Task: estimate the DFT-LDA result for rhombohedral TlSbTe2 (space group R3m).
Answer: min. optical phonon freq. at Γ (imag. as negative) 49.36 1/cm

Q: What does DFT (PBEsol) give for tetragonal CsRbTe (space group P4/nmm) (biaxially strained by -1.5% in the (001) plane)?
A: The ε(0) is 6.0.

Q: What does r2SCAN meta-GGA give for tetragonal PdSe (space group P4_2/mmc) (under an applied pressure of 6 GPa)?
A: The atomic volume is 20.5 Å³ per atom.
In experiments on PdSe (P42/mbc) at ambient pressure, the volume is 19.50 Å³/atom (153 K, diffraction).

Q: What does r2SCAN meta-GGA give for rhombohedral Zn6PbS6Se (space group R3m) (remark: without LO-TO splitting)?
A: The highest phonon wavenumber at q = 0 (without LO–TO splitting) is 347 1/cm.

Q: What does HSE06 hybrid DFT give for monoclinic LaGaSe2 (space group Pm)?
A: The computed band gap is 0.80 eV.

Task: estimate the DFT (PBEsol) result for Mg2NiCu (space group Fm-3m) (remark: without LO-TO splitting).
Answer: highest phonon wavenumber at q = 0 (without LO–TO splitting) 305 1/cm

Task: estimate the DFT (PBEsol) result for trigonal La2Zn3 (space group P-3m1).
Answer: electron-phonon resistivity at 300 K 82.0 micro-ohm cm

Q: What does PBEsol+D3(BJ) give for monoclinic TeSe2 (space group C2/m) (biaxially strained by -4.5% in the (100) plane, cell otherwise fixed)?
A: The computed band gap is 0.15 eV.